Simulation summary

formula  symmetry  theory  remark  top optical phonon [cm-1]  observed
mawsonite (Cu$_{6}$Fe$_{2}$SnS$_{8}$)  -  r2SCAN  without LO-TO splitting  374  -
CuMgO2  P2_1/m  r2SCAN  without LO-TO splitting  616  -
Ni$_{3}$MnS$_{4}$  #215  r2SCAN  without LO-TO splitting  412  -
Mg2RuZn6  C2/m  r2SCAN  has imaginary modes; without LO-TO splitting  282  -
Co$_{3}$MnO$_{8}$  #166  r2SCAN+U+rVV10  without LO-TO splitting  637  -
Ba$_{7}$Pd(BO$_{3}$)$_{6}$  #148  r2SCAN  without LO-TO splitting  1322  -
La$_{2}$ZrS$_{5}$  #62  r2SCAN  without LO-TO splitting  331  -
β-CuSCN  #186  r2SCAN  without LO-TO splitting  2204  CuSCN (3-layer polytype, R3m): highest zone-centre phonon = 2173 cm⁻¹ (powder, Raman)
BaLaAuTe$_{2}$Se  #63  r2SCAN+rVV10  has imaginary modes; without LO-TO splitting  161  -
SrAg$_{2}$(CO$_{3}$)$_{2}$  #147  r2SCAN+rVV10  without LO-TO splitting  1403  -
V3OF5  C2/m  r2SCAN+U  without LO-TO splitting  525  -
SrMoO$_{4}$  #12  r2SCAN  has imaginary modes; without LO-TO splitting  959  SrMoO4 (I41/a): highest zone-centre phonon = 886 cm⁻¹ (powder, FT-Raman)
double perovskite Ba$_{2}$CaTeO$_{6}$  -  r2SCAN  without LO-TO splitting  745  highest zone-centre phonon = 748 cm⁻¹ (powder, Raman)
BaTm$_{2}$ZnO$_{5}$  #62  r2SCAN  without LO-TO splitting  618  -
Zn2MnO4  P4322  r2SCAN+U  without LO-TO splitting  686  -
CuNiV$_{4}$O$_{12}$  #5  r2SCAN+U  without LO-TO splitting  972  -
KMo2O2(PO4)(P2O7)  C2/c  r2SCAN+U  has imaginary modes; without LO-TO splitting  1228  -
Ba3LaBiS6  R-3c  r2SCAN+rVV10  without LO-TO splitting  297  -
Ga$_{4}$TiO$_{8}$  #12  r2SCAN  without LO-TO splitting  805  -
YbB$_{2}$O$_{4}$  #60  r2SCAN  without LO-TO splitting  1503  -
CaRuF$_{6}$  #148  r2SCAN  without LO-TO splitting  625  -
CaLaIrO$_{6}$  #163  r2SCAN  has imaginary modes; without LO-TO splitting  752  -
Tl2Cu2NpS4  C2/m  r2SCAN  without LO-TO splitting  301  -
Na$_{5}$Sm$_{4}$Si$_{4}$O$_{16}$F  #82  r2SCAN  without LO-TO splitting  967  -